DFT results

| compound | symmetry | method | remark | computed electronic band gap [eV] | expt. |
|---|---|---|---|---|---|
| Lu₈Ca₃SrO₁₆ | Pmn2₁, orthorhombic | DFT-r2SCAN | - | 4.05 | - |
| K3AlO3 | C2/m | GW (G₀W₀@r2SCAN) | - | 5.85 | - |
| WSn₂Cs₂N₄ | R3̄, rhombohedral | DFT-HSE06 | - | 2.19 | - |
| α-Zn2V2O7 | C2/c | r2SCAN+rVV10 | - | 2.71 | - |
| Th₂K₂O₅ | C2/m, monoclinic | DFT-PBEsol | - | 3.45 | - |
| LuAgCu3In3Si4S16 | P-4 | DFT-HSE06 | - | 2.81 | - |
| AgO | I41/a | DFT-HSE06 | - | 0.94 | AgO (P21/c): band gap 1.0 eV (lower end of a quoted experimental range) |
| radium telluride | Cmcm, orthorhombic | HSE06+D3 | - | 2.22 | - |
| strontium ferrate(VI) | I4₁/amd, tetragonal | DFT-HSE06 | - | 3.15 | - |
| aluminium monotelluride | R3m, rhombohedral | HSE06+D3 | - | 1.16 | - |
| Pr₂₃TlAs₈O₄₈ | P1, triclinic | DFT-HSE06 | 4f levels left out | 3.55 | - |
| Ca10(O2)(PO4)6 | P1 | DD-r2SCANH | - | 6.81 | - |